Sn₄Ni₃ [C2/m], -0.5% [010] uniaxial strain / DFT (PBE) / cell volume per atom 18.3 Å³/atom; vs experimental value: unstrained Sn4Ni3 (C2/m): volume 17.86 Å³/atom (diffraction)
Ca2VN3 [C2/c], at 4 GPa / DFT (PBEsol) (remark: without LO-TO splitting) / highest-frequency Γ mode without LO–TO splitting 959 cm^-1
Nb₃Zr [P2/m] / DFT (PBEsol) / average nearest-neighbor distance at the 14-coordinate Zr site 3.083 Å
ordered ZrS₁.₂₅Se₀.₇₅, two-dimensional (2D) nanosheet / HSE06@PBE / theoretical direct band gap 1.636 eV
PbCdO₂, two-dimensional (2D) nanosheet, in-plane ε_xx = ε_yy = -2% / HSE03 (remark: doubtful) / electron affinity 2.46 eV
wurtzite AlSb [P63mc] / DFT (PBEsol) / formation enthalpy -0.12 eV/atom; vs experimental value: AlSb (zincblende, F-43m): formation enthalpy -50.4 kJ/mol (298.15 K)
Mo3Fe3Ge2 [Pmmm], -4.5% uniaxial strain along [100], other dimensions held / DFT (PBE) / theoretical band-gap energy 0.00 eV
Fe₆Ta₇ [R3̄m], +1.6% (0001) biaxial strain / CHGNet 0.3.0 (machine-learned potential) / cell volume per atom 14.8 Å³/atom